Simulation summary

Formula, Space group, System, Method, Remark, Result, lab value
Ho2CdS4 spinel, -, -, r2SCAN meta-GGA, -, cell volume per atom 25.1 A^3/atom, -
Sc7In8NbF48, R-3, -, PBE0, the magnetic order is undecided, largest site-resolved magnetic moment 1.05 Bohr magnetons; magnetisation μ_0M 0.02 T, -
BiHg4Se2Cl5, P21/c, (011) surface, "DD-RSH-CAM, as a correction to r2SCAN+rVV10", -, DD-RSH-CAM electron affinity 3.61 eV; DD-RSH-CAM ionization energy (IE) of the lowest-energy facet 7.21 eV, -
dizinc stannate (Zn2SnO4), R-3, -, r2SCAN+rVV10, -, mass density 5.82 g/cm^3; ΔE vs. competing phases 133 meV/atom; cohesive energy E_c 4.26 eV atom⁻¹, "Zn2SnO4 (spinel, Fd-3m): density = 6.393 g/cm³ (X-ray density)"
sillenite-type Bi12GeO20, -, -, HSE06 hybrid DFT, -, total magnetic moment per atom 0.00 μ_B/atom, -
RhGaGe(101) surface, P21/m, -, r2SCAN meta-GGA, -, electron work function 4.33 eV, -
Cs2MgTe2, Ibam, -, r2SCAN+rVV10, -, total magnetic moment per atom 0.00 μ_B/atom, -
Pa2Ir6B, Fm-3m, -, DFT (PBEsol), -, theoretical energy gap 0.00 eV, -
W15InB16(001) surface, C2, -, r2SCAN meta-GGA, -, surface formation energy 2.25 J/m², -
Ag2SnTeS2, Imm2, -, r2SCAN+rVV10, -, shallow-donor binding energy in the hydrogenic effective-mass approximation 8.2 meV; effective Bohr radius of a hydrogenic donor 71.0 Å; static permittivity ε_s in the screened Coulomb potential of a point charge 12.3, -
Al2GeSe, I-42d, -, HSE06 hybrid DFT, -, theoretical energy gap 1.80 eV, -
GdAsTe, Pnma, -, r2SCAN meta-GGA, -, bulk modulus B_0 67 GPa, -
ZrSnF6, R-3, -, r2SCAN meta-GGA, -, cell volume per atom 20.8 A^3/atom, "ZrSnF6 (P2/c): volume = 13.83 Å³/atom (295 K, diffraction)"
CaIrO3-type magnesium metagermanate(001) surface, -, -, r2SCAN meta-GGA, -, surface formation energy 1.10 J/m², -
La5Te3, Pnma, (011) surface, r2SCAN meta-GGA, -, surface formation energy 0.53 J/m², -
CaPb2TeO6, R-3, -, r2SCAN+rVV10, -, cell volume per atom 14.2 A^3/atom, -